Simulation summary

crystal  symmetry  system  theory  mean atomic volume [Å^3/atom]  measured
Zn3InScO6  R3m, #160  +1% strain applied along the [11-20] axis  DFT-PBEsol  12.5  -
Zr2CN  P4/mmm, #123  -  vdW-DF-cx  12.4  -
Y2Sc3AlN6  P3m1, #156  +0.5% biaxial strain parallel to (0001)  PET-OMat-S (machine-learned potential)  12.2  -
hcp titanium  -  -  spline MEAM (force field)  17.4  volume = 17.64 Å³/atom (diffraction)